Calculated properties

When a Se_I center in NaCl-type caesium iodide (1-in-16 replacement) is calculated with SevenNet-l3i5 (machine-learned potential), the ΔE_sub is 2.20 eV.
We ran PBE on CSi4 [P1, #1] and found that its density of states within about 0.4 eV of the Fermi energy is 0.082 states/eV per atom.
When SnCuMg [F-43m, #216] is calculated with r²SCAN, the unit-cell edge length a is 6.177 Å. As measured, it has a = 6.22 Å.
We ran PBEsol on Al5Cu4Fe [P4/mmm, #123] and found that its elastic stiffness constant C33 is 170.9 GPa, its elastic stiffness constant C44 is 101.6 GPa, its ν_H is 0.319, its aggregate compressional wave velocity V_P is 6.139 km/s, its aggregate shear-wave velocity V_S is 3.164 km/s and its Debye temperature from elastic constants is 453.9 K.
When ordered Pb3Sn2Se1.5S0.5Te3 [C2, #5] is calculated with PBEsol, the formation energy is -0.39 eV/atom.
We ran r²SCAN on a (110) slab of NaLuSSe [I41md, #109] (film 11.9 angstroms in thickness) and found that its average nearest-neighbor distance is 2.660 Å, its film thickness measured between the outermost atomic centers is 10.39 Å and its closest atom–atom distance is 2.522 Å.
We ran HSE06+D3(BJ) on Cd2HgSeTe2 [P3m1] and found that its calculated largest gap near E_F is 0.557 eV and its calculated HOMO-LUMO gap is 0.557 eV.
We ran PBEsol on Na2NiAlF7 [Imma] and found that its unit-cell edge length a is 7.028 Å, its unit cell dimension b is 10.03 Å and its unit-cell edge length c is 7.347 Å. Experimentally, Na2NiAlF7 (Imma) has a = 7.07, b = 10.04, c = 7.31 Å (powder, on the paper's own axes).
When In3GaP4 [P-43m] is calculated with PBEsol, the cell volume per atom is 24.0 A^3/atom.
When Bi2Pt2GdLa [P-4m2, #115] is calculated with PW91+U (remark: doubtful: it includes the strain energy of another functional's geometry), the ΔH_mix relative to GdPtBi (F-43m) and LaPtBi (F-43m) is 5.162 meV per atom.
When GeHfSiO6 [P1, #1] is calculated with PW91 (remark: doubtful: it includes the strain energy of another functional's geometry), the formation energy is -2.50 eV/atom.
We ran LDA+U on a (100) slab of CuBiSeO [P4/nmm, #129] (film 7.8 angstroms in thickness) (remark: doubtful: it includes the strain energy of another functional's geometry) and found that its E_surf is 0.84 J/m².